DFT results

Mg2Ni in I4/mcm / SevenNet-l3i5 (machine-learned potential) / lowest optical-branch frequency at the BZ center (negative for an imaginary mode) 77.83 cm-1
ordered LaAl0.25Ga0.75 in Cm, No. 8, +2% biaxial strain in the (001) plane, other dimensions held / CHGNet 0.3.0 (machine-learned potential) (remark: doubtful: it relaxed to a cell whose proportions differ from the given one's by over 8%; without LO-TO splitting) / maximum zone-center phonon frequency (no LO-TO splitting) 157 cm-1
Ca3Zn2P4 in C2/m, No. 12 / DFT (r2SCAN) (remark: without LO-TO splitting) / maximum zone-center phonon frequency (no LO-TO splitting) 429 cm-1
RbK2InCl4 in P2/m, No. 10, +1.5% biaxial strain in the (001) plane / DFT (r2SCAN) / lowest optical-branch frequency at the BZ center (negative for an imaginary mode) 17.35 cm-1 / mean high-frequency relative permittivity 2.714 / static refractive index n(0) averaged over directions 1.647
Cu3Sn in I4/mmm, No. 139 / PET-MAD-S 1.6 (machine-learned potential) / cell volume per atom 14.1 Å³/atom [experiment: Cu3Sn (Cmcm): volume = 14.29 Å³/atom (293 K, diffraction)]
TaTiCrRu in P4mm / BEEF-vdW / N(E) within ~0.2 eV of EF 0.698 states/eV per atom / average Fermi velocity 3.889 10⁵ m/s / spin polarization near the Fermi level -9.99 % / maximum local spin moment 0.661 Bohr magnetons
Sc2Te2Se in Cc, +3% shear strain between [010] and [001] / DSH / calculated minimum direct band gap 1.538 eV
ZrPtGa in P63/mmc, No. 194 / DFT (r2SCAN) / cell volume per atom 17.2 Å³/atom
ZrSi3C4 in P-4m2, No. 115 / DFT (r2SCAN) / theoretical density 3.949 g/cc / nearest-neighbor distance averaged over all atoms 1.938 Å / unit-cell edge length a 3.192 Å / c lattice constant 9.225 Å / average of the 4 shortest interatomic distances from the Zr site 2.147 Å
YInSTe in R3m, No. 160 / DFT-PBEsol / B0 34 GPa
Rh2CuInB in P4/mmm / hybrid DFT (HSE06) / calculated energy gap 0.00 eV
ordered Ga0.2In0.8As0.6P0.4 in R3m, No. 160 / DFT-PBEsol / B0 61 GPa
BaHN in Pnma, No. 62 / GW (G₀W₀@PBE) / calculated minimum direct band gap 2.331 eV
Cd3S2Se in Immm / DFT (LDA) / cell volume per atom 20.1 Å³/atom
Mg2HgO3 in Cmcm / DFT-PBEsol / θD from the mean sound velocity 406.0 K
CrB-type NbB / PET-OMAD-S (machine-learned potential) / cell volume per atom 11.2 Å³/atom [experiment: volume = 11.39 Å³/atom (diffraction)]